Calculated properties

SrAgTeCl [P4/nmm, No. 129] by PET-OMat-S (machine-learned potential) → bulk modulus 35 GPa
C3H6N8 [P-1, No. 2] by BEEF-vdW → volume 9.5 Å³/atom [experiment: volume 8.57 Å³/atom (150 K, diffraction)]